| Crystal | Symmetry | System | Theory | Result | lab value |
|---|---|---|---|---|---|
| orthorhombic ZrPtSi | No. 62 | under uniaxial strain of +1% in the [001] direction | PET-OMat-S+D3(BJ) (machine-learned potential) | atomic volume 16.1 A^3/atom | unstrained ZrPtSi (Pnma): volume = 16.17 Å³/atom (295 K, diffraction) |
| rhombohedral Ca₂Ni₃Ga | No. 166 | - | DFT (PBEsol) | E_f -0.31 eV atom⁻¹ | - |
| tetragonal Ta₄Mn | No. 87 | cell parameters taken from Ta₄Mo | r2SCAN meta-GGA | D(E) averaged from about 0.2 eV below to about 0.2 eV above E_F 0.864 states/eV per atom | - |
| RbLiWO4 | P63 | on the lattice of RbLiCrO4 | evGW@r2SCAN | theoretical band gap 7.67 eV | - |
| delafossite copper indium oxide | No. 166 | under uniaxial strain of -1.5% in the [1-100] direction | r2SCAN meta-GGA | lowest zone-centre optic mode frequency (negative when imaginary) 122.2 cm-1 | - |
| orthorhombic Ba₄SrPbN₂Bi₂ | No. 65 | - | SOGGA | E_f -0.66 eV atom⁻¹ | - |
| tetragonal Ti₂Rh₄Ni₂B | No. 139 | - | DFT (PBEsol) | bulk modulus 242 GPa | - |
| GeSnO4 | C2 | at 2.5 GPa | HSE06@PBE | theoretical min. direct gap 3.178 eV | - |
| monoclinic RbCrF₃ | No. 12 | - | MS-B86bl | maximum local spin moment 3.756 μ_B | - |
| monoclinic RbAlP | No. 12 | uniaxially strained by +1.6% along [010], zero transverse strain | DD-r2SCANH | theoretical min. direct gap 1.798 eV | - |
| rhombohedral ordered Mo₀.₅W₀.₅B₂ | No. 166 | ordering with R-3m symmetry, 0% of pairs unlike | DFT (PBEsol) | D(E) averaged from about 0.4 eV below to about 0.4 eV above E_F 0.284 states/eV per atom; E − E(R-3m order, 14% unlike pairs) 1.035 meV per atom | - |
| LiNbO3-type ZnGeO3 | R3c | at 1.5 GPa | SevenNet-l3i5 (machine-learned potential) | atomic volume 9.9 A^3/atom | - |